First-principles data

Compound  Space group  Case  Functional  Remark  Result  experimental value
VSc3O6  R-3, #148  point defect Zr(Sc), 16.7% Zr doping  DFT (r2SCAN)  -  net spin moment of the cell 5 μB; largest spin moment on one atom 2.127 μB  -
In2Pt5Rh  Pbam, #55  neutral point defect v(Pt) (site 3 of 3), 32-atom simulation cell  MS-PBEl  -  density of states within about 0.4 eV of the Fermi level 0.741 states/eV per atom  -
LiNbO3-type ULiO3  -  -  hybrid DFT (HSE06)  -  largest spin moment on one atom 0.877 μB  -
tetradymite-type Sb2SeTe2  R-3m  Ge substituting for Se, 1 in 7  r²SCAN+D3(BJ)  -  computed widest gap near the Fermi level 0.210 eV; computed gap between filled and empty levels 0.000 eV  undoped Sb2SeTe2 (R-3m): band gap = 0.34 eV (296 K, optical transmission)
nickel(II) orthosilicate spinel  -  point defect Se(O), 1 out of 16  DFT (r2SCAN)  doubtful  computed widest gap near the Fermi level 0.789 eV; computed gap between filled and empty levels 0.789 eV  -
Ca2MgPAs  Cmc21  (010) surface, 7.9 Å film  DFT (PBEsol)  -  ionization potential 3.38 eV  -
PdNi4  C2/m  -  rMS-RPBEl  -  density of states within about 0.2 eV of the Fermi level 1.250 states/eV per atom; spin polarisation near the Fermi level -76.20 %; largest spin moment on one atom 0.774 μB  -
Al4CoTi  -  slab model of the (010) surface, around 10 Å in thickness, indices relative to the ordered structure's axes  DFT (r2SCAN)  -  density of states within about 0.2 eV of the Fermi level 0.623 states/eV per atom  -
elpasolite-type AlNaRb2F6  -  point defect Pb(Al), 1 out of 4  DFT (PBEsol)  -  net spin moment of the cell 1 μB; largest spin moment on one atom 0.298 μB  -
NaLa2IrO6  P21/c  neutral O vacancy (site 3 of 3), 40-atom cell, from the pure elements  DFT (PBEsol)  -  formation energy 3.75 eV  -
(11-20) ordered InAs0.2Sb0.8 surface  R-3m, #166  slab thickness = 8.4 Å  HSE12s  -  density of states within about 0.2 eV of the Fermi level 0.478 states/eV per atom  -
Ga2In3PAs4  Cm, #8  neutral point defect Ga(As) (site 4 of 4), 30-atom simulation cell  DFT (r2SCAN)  -  mean outward shift of the defect site's first shell of neighbours -0.032 Å; largest shift of a host atom 0.076 Å  -
KO2Cl  Cmcm, #63  point defect Se(Cl), 1 out of 8  DFT (PBEsol)  doubtful: the result may have an error that comes from the set-up or the analysis  largest spin moment on one atom 0.167 μB  -
Mg2PN3  Cmc21, #36  point defect In(Mg), 1 out of 16  hybrid DFT (HSE06)  -  computed widest gap near the Fermi level 2.782 eV; computed gap between filled and empty levels 0.896 eV; net spin moment of the cell 1 μB; largest spin moment on one atom 0.173 μB  undoped Mg2PN3 (Cmc21): band gap = 5.0 eV (powder, diffuse reflectance)
YScIrNi  F-43m  (110) surface, 11.6 Å film  DFT (r2SCAN)  -  surface energy 1.37 J/m2  -
InBa2  Pnma, #62  -  PET-OMat-S (machine-learned potential)  -  volume 45.2 Å³/atom  -
Nb8Ir  I4/mmm  (100) surface, 14.5 Å film  hybrid DFT (HSE06)  doubtful: it includes the strain energy of another functional's geometry  surface energy 2.97 J/m2  -
Zr2NbAu  P4/mmm  -  r²SCAN+SOC  -  density of states within about 0.2 eV of the Fermi level 0.978 states/eV per atom; mean Fermi velocity 3.856 10⁵ m/s  -
Cu6Ni6AgCo2  Fmm2, #42  -  EAM (force field)  -  shear modulus (Hill average) 53.84 GPa; Young's modulus (Hill average) 142.6 GPa; highest zone-centre vibration of the computed cell 283.1 cm⁻¹; energy of mixing from CoNi2Cu2 and AgNi2Cu2 in the I4mm structure 19.55 meV/atom; Poisson's ratio (Hill average) 0.325; longitudinal speed of sound in a polycrystal 4.803 km/s  -
Ni2Fe2Mn  R-3m, #166  -  DFT (r2SCAN)  -  density of states within about 0.4 eV of the Fermi level 0.744 states/eV per atom; spin polarisation near the Fermi level -60.21 %; largest spin moment on one atom 3.640 μB  -
LiGaAs2O7  C2  neutral Ga interstitial, 33-atom cell, from the pure elements  DFT (PBEsol)  -  formation energy 1.41 eV  -
Al8Ni  I4/mmm, #139  neutral point defect v(Al) (next to 10 Al and 2 Ni), 27-atom simulation cell  DFT (r2SCAN)  doubtful  density of states within about 0.4 eV of the Fermi level 0.437 states/eV per atom  -
stannite copper cadmium germanium sulfide  -  -  PET-OMat-S+D3(BJ) (machine-learned potential)  -  bulk modulus 79 GPa  -
Ti2Zr3Hf3N8  Cm, #8  neutral point defect v(N) (next to 2 Hf, 2 Ti and 2 Zr), 48-atom simulation cell  DFT (PBEsol)  -  density of states within about 0.4 eV of the Fermi level 0.364 states/eV per atom  -
(110) AlRh8 surface  I4/mmm, #139  slab thickness = 22.7 Å  r²SCAN+D3(BJ)  -  work function 4.95 eV  -
IrSc2Lu4O12  P1, #1  -  MACE-MPA-0+D3(BJ) (machine-learned potential)  -  volume 12.2 Å³/atom  -
Rh3Ti5  P63/mcm, #193  -  DFT (r2SCAN)  -  lattice constant a 7.558 Å; lattice constant c 5.064 Å  -
(010) BiAgBaS3 surface  P21/m, #11  slab thickness = 8.2 Å  r²SCAN+D3(BJ)-ATM  -  surface energy 0.61 J/m2  -
Mn2SrF6  C2/m, #12  -  DFT (PBEsol)  not the ground state  elastic Debye temperature 291.5 K  -
Cu2SiSSe2  Cmc21, #36  -  DFT (r2SCAN)  -  hole mass (harmonic mean over directions) 0.677 m_e  -
cadmium(II) iodide  P-3m1, #164  -  r²SCAN+D3(BJ)  -  computed widest gap near the Fermi level 2.671 eV; computed gap between filled and empty levels 2.671 eV  CdI2 (4-layer polytype, P-3m1): band gap = 3.1 eV (film, 150 nm, 295 K, optical absorption)
Na2HgSe2  I4/mmm  (100) surface, 10.6 Å film  TASK  -  ionization potential 3.94 eV  -